Calculated properties

Q: What does TPSS give for marcasite FeS2 (-1.2% uniaxial strain along [010])?
A: The average volume per atom is 13.5 Å^3/atom.
In experiments on unstrained FeS2 (Pnnm), the volume is 13.61 Å³/atom (diffraction).

Q: What does DFT (r2SCAN) give for Cd2InNaS4 in Amm2, No. 38?
A: The average volume per atom is 26.1 Å^3/atom.

Q: What does DFT (PBEsol) give for Sc4SeTe2 in R-3m, No. 166 (+1% biaxial strain in the (11-20) plane)?
A: The average volume per atom is 23.8 Å^3/atom.

Q: What does rev-vdW-DF2 give for Cl2O2S in Fdd2, No. 43 (at 1 GPa) (remark: doubtful: it relaxed to a cell whose proportions differ from the given one's by over 8%)?
A: The average volume per atom is 19.5 Å^3/atom.